Simulation summary

- tetragonal CaRu2Zn2B (P4/mmm, no. 123): DFT-HSE06 computed bandgap energy 0.00 eV
- rhombohedral Cd3Mg2Se2Te3 (R3m, no. 160): HISS computed bandgap energy 1.71 eV
- monoclinic Ba4MgCdBi4 (Cm, no. 8): DFT-r2SCAN computed bandgap energy 0.53 eV
- rhombohedral YScAl2N4 (R3m, no. 160): DFT-PBEsol computed bandgap energy 0.25 eV
- tetragonal HZO (I-4m2, no. 119): DD-r2SCANH computed bandgap energy 6.69 eV
- Cu2InAlSe2S2 (P1): DFT-r2SCAN computed bandgap energy 0.92 eV
- tetragonal ScZrS (P4/nmm, no. 129): HISS computed bandgap energy 0.00 eV
- In4NAs2P (P3m1): DFT-HSE06 computed bandgap energy 0.00 eV
- SbAlB2P4 (Pm), on the lattice of GaAlB2P4: DFT-PBEsol computed bandgap energy 0.00 eV
- monoclinic Ag2B2SeTe3 (C2, no. 5): AM05 computed bandgap energy 1.02 eV
- half-Heusler TiPtGe, -3% (110) biaxial strain: DFT-PBEsol computed bandgap energy 0.70 eV
- MgCd2O3 (Cc): DFT-r2SCAN computed bandgap energy 1.05 eV
- monoclinic CsKWO2F4 (Cm, no. 8): DFT (LDA) computed bandgap energy 2.82 eV
- rhombohedral CaMg2P2O8 (R-3, no. 148): r2SCAN+D4 computed bandgap energy 6.42 eV
- MgMnNi4Au2N2 (I4/mmm), -2% biaxial strain in the (100) plane: DFT-HSE06 (remark: not the ground state) computed bandgap energy 0.00 eV
- Sc2S3 (R-3), at 0.5 GPa: DD-RSH-CAM computed bandgap energy 2.82 eV; vs measured: Sc2S3 (Fddd) at ambient pressure: band gap 2.53 eV (powder, diffuse reflection spectroscopy)
- monoclinic silica (C2, no. 5), -0.8% (010) biaxial strain: GW (G0W0@HSE06) computed bandgap energy 9.25 eV; vs measured: unstrained SiO2 (amorphous, fused silica): band gap 9.0 eV (298 K)
- tetragonal AgZn2InS4 (I-42m, no. 121): DFT-r2SCAN computed bandgap energy 1.52 eV; vs measured: Ag0.5In0.5ZnS2 (alloy): optical gap 1.95 eV (solid solution of ZnS and AgInS2)
- monoclinic Cs4Ca2Te3S (Cm, no. 8), strained +4.5% in shear between [001] and [010]: DFT-HSE06 computed bandgap energy 2.99 eV
- monoclinic GaAlB2N4 (Pm, no. 6), +1.5% (010) biaxial strain: DFT-r2SCAN computed bandgap energy 4.20 eV
- rock-salt sodium bromide (Fm-3m, no. 225), under uniaxial strain of -1% in the [110] direction: GW (G0W0@PBE) computed bandgap energy 6.75 eV; vs measured: unstrained NaBr (Fm-3m): band gap 7.1 eV
- tetragonal Pd5CdP (P4/mmm, no. 123), using the Pd5GaP cell parameters: DFT-HSE06 computed bandgap energy 0.00 eV
- ZnPbP2 (I-42d), +3% biaxial strain in the (001) plane: DFT-r2SCAN computed bandgap energy 0.00 eV
- tetragonal YRu2P2 (I4/mmm, no. 139): HSEsol computed bandgap energy 0.00 eV